Calculated properties

Co2TiSi (Fm-3m) by AM05 => formation energy from the elements -0.7 eV per atom; vs expt.: formation enthalpy -245 kJ/mol (give or take 0.018, at 298 K, by direct synthesis calorimetry)
YPtSb (F-43m) by DFT-HSE06 => formation energy from the elements -1.4 eV per atom
CrOCl (chromium(III) oxide chloride) (#59) by DFT-r2SCAN => formation energy from the elements -2.0 eV per atom; vs expt.: formation enthalpy -566.47 kJ/mol (298 K)
delafossite LaCuO2 (#166) by rev-vdW-DF2 => formation energy from the elements -2.4 eV per atom